DFT results

Rh2PdO4 (space group Fd-3m) by MACE-MPA-0 (machine-learned potential) => volume 12 Å³/atom
NiIr3GeSi3 (space group Pm) by optB88-vdW => density of states within about 0.2 eV of the Fermi level 0.294 states/eV per atom
GeBiSbS4, nanosheet by SevenNet-0 (machine-learned potential) => lowest optical phonon at the zone centre (negative if imaginary) 18.38 cm⁻¹
ZrSnSe4 (space group P-3m1), +1% biaxial strain in the (0001) plane by rev-vdW-DF2 => calculated smallest direct gap 0.972 eV
wurtzite CdS (space group P63mc) by r2SCAN+D3(BJ) => elastic constant C44 14.25 GPa, Poisson's ratio (Hill average) 0.381, longitudinal speed of sound in a polycrystal 4.212 km/s, transverse speed of sound in a polycrystal 1.845 km/s, elastic Debye temperature 212.1 K [measured: C44 15.04 GPa (hexagonal, single crystal, constant electric field), Poisson's ratio 0.38 (hexagonal, 293 K, polycrystal average from single-crystal data), longitudinal speed of sound 4.5 km/s (single crystal, 300 K, piezoelectrically active mode), transverse speed of sound 1800 m/s (hexagonal, point group 6mm, single crystal, shear mode), Debye temperature 216 K (calorimetric, low-temperature limit, T = 0; Mn impurity present)]
Sc2OSeTe (space group P1) by LAK (remark: doubtful: it includes the strain energy of another functional's geometry) => formation energy -2.0 eV/atom
ZnAuInO4 (space group R3m) by MACE-MPA-0 (machine-learned potential) (remark: without LO-TO splitting) => highest zone-center phonon 569 cm-1
WTaSi2 (space group P-6m2) by DFT (PBE) => bulk modulus 195 GPa
Ni2AuPb (space group Fm-3m), on the lattice of Ni2AuSn by revPBE => calculated band gap 0.0 eV
monoclinic WNiO4 by revPBE => largest spin moment on one atom 1.586 μB [measured: ordered moment 2.25 μB (single crystal, for Ni, single-crystal neutron diffraction)]
Al4CuAu (space group Cccm), +2.4% uniaxial deformation along [100] by EAM (force field) => energy relative to the unstrained cell 1.318 meV/atom, uniaxial stress, positive in tension 1.031 GPa
Bi2CdO6 (space group P42/mnm), keeping the ZnBi2O6 lattice by DFT (PBE) => mean distance to the nearest neighbour 2.113 Å, mean distance from the Cd site to its 6 nearest neighbours 2.203 Å
AlGaSb2 (space group P-4m2) by DFT (PBE) => elastic constant C33 75.57 GPa, elastic constant C44 36.62 GPa, Poisson's ratio (Hill average) 0.247, Vickers hardness (empirical estimate) 4.426 GPa, longitudinal speed of sound in a polycrystal 4.303 km/s, transverse speed of sound in a polycrystal 2.495 km/s [measured: Al0.5Ga0.5Sb (alloy, F-43m): Knoop hardness 335 kgf/mm², or 3.29 GPa (polycrystal)]
Ni5Pt4Fe2Mn (space group Pmmm) by DFT (PBE) => magnetic moment 1.2 μB/atom
GeSn2N4 (space group I-42d) by PET-MAD-S 1.6 (machine-learned potential) (remark: without LO-TO splitting) => highest zone-center phonon 787 cm-1
LiSr2InSb2 (space group Pmn21), +0.75% shear strain between [010] and [001] by PET-MAD-S 1.6 (machine-learned potential) => energy relative to the unstrained cell 0.091 meV/atom, shear stress 0.119 GPa
LaF3 (space group Pnma), uniaxial strain ∥ [100]: +1%, transverse dimensions constant by HSE06+D3(BJ)-ATM => calculated smallest direct gap 9.566 eV [measured: unstrained LaF3 (P-3c1): band gap 9.7 eV]
γ-WO3, +1% uniaxial deformation along [100] by DFT (PBE) => electron effective mass 0.36 m_e [measured: unstrained WO3 (P21/c): electron mass 0.9 m_e (298 K, approximate value)]
FeSnGe (space group Ima2), spin-paired calculation by DFT (PBEsol) (remark: doubtful) => density of states within about 0.4 eV of the Fermi level 0.977 states/eV per atom, energy relative to the ferromagnetic start 178.8 meV per Fe atom
Rb4Si2GeCS2 (space group Cm), +2.4% uniaxial deformation along [100] by DFT (PBE) => energy relative to the unstrained cell 1.283 meV/atom, uniaxial stress, positive in tension 0.600 GPa
Ba2CuTeO6 (space group I4/mmm), +1% biaxial strain in the (110) plane by MACE-MPA-0 (machine-learned potential) (remark: doubtful: it relaxed to a cell whose proportions differ from the given one's by over 8%) => volume 15 Å³/atom [measured: unstrained Ba2CuTeO6 (I4/m): volume 13.50 Å³/atom (diffraction)]
ZnCd2S3 (space group P3m1) by Stillinger-Weber (force field) => volume 23 Å³/atom
GaInO3 (space group R-3) by r2SCAN meta-GGA => electron effective mass 0.21 m_e
Ge4SSe2Te (space group Pm), +1% biaxial strain in the (001) plane by rev-vdW-DF2 => hole mass (harmonic mean over directions) 0.394 m_e, energy relative to the unstrained cell 1.183 meV/atom, mean in-plane stress, positive in tension 0.822 GPa
zincblende CdO, +2% (110) biaxial strain, out-of-plane dimension fixed by DFT (PBEsol) (remark: without LO-TO splitting) => highest zone-center phonon 313 cm-1 [measured: unstrained CdO (rocksalt, Fm-3m): highest zone-centre phonon 262 cm⁻¹ (infrared measurements)]
ZnV2O6 (space group C2) by DFT-LDA => calculated smallest direct gap 2.536 eV [measured: ZnV2O6 (C2/m): smallest direct gap 2.6 eV (powder, diffuse reflectance)]
Zn2Al2O5 (space group P63/mmc), -2% biaxial strain in the (10-10) plane by DFT (PBEsol) => hole mass (harmonic mean over directions) 1.804 m_e, energy relative to the unstrained cell 7.258 meV/atom, mean in-plane stress, positive in tension -5.492 GPa
CoF2, sheet by DFT (PBEsol) => mean distance to the nearest neighbour 2.042 Å, height between the outermost atoms 1.982 Å, mean distance from the F site to its 3 nearest neighbours 2.042 Å
Ba2In2O5 (space group Ima2), -1.5% uniaxial strain along [100] by DFT (PBEsol) => energy relative to the unstrained cell 1.085 meV/atom, uniaxial stress, positive in tension -1.305 GPa
Cd3F2Br4 (space group I4/mmm), (001) plane strained biaxially by +0.8% by DFT (PBEsol) => calculated smallest direct gap 1.698 eV
KFe2As2 (space group I4/mmm) by DFT-LDA => magnetic moment 0.3 μB/atom
PbCsCl2Br perovskite (space group P4/mmm), -1% uniaxial deformation along [100] by DFT (PBE) => hole mass (harmonic mean over directions) 0.189 m_e, energy relative to the unstrained cell 0.611 meV/atom, uniaxial stress, positive in tension -0.494 GPa